DFT results

ZrVSi (I4/mmm) by DFT-r2SCAN -> mean atomic volume 16.5 Å³ per atom [experimental value: ZrVSi (P4/nmm): volume = 16.41 Å³/atom (diffraction)]
Zn2AgCaF8 (I-4m2) by DFT-r2SCAN -> mean atomic volume 14.3 Å³ per atom